DFT results

crystal, symmetry, method, average volume per atom [A^3/atom], measured
LiOsRh2 intermetallic, "Imm2, no. 44", DFT-PBE, 13.7, -
K3SbS4, "I-43m, no. 217", DFT-PBE, 30.4, K3SbS4 (Cmc21): volume 29.12 Å³/atom (diffraction)